How well do first-principles methods describe K4Sn9 (P21/c)?

Volume: calculated: r2SCAN 38.7 Å³/atom | experiment: 37.56 Å³/atom (293 K, diffraction)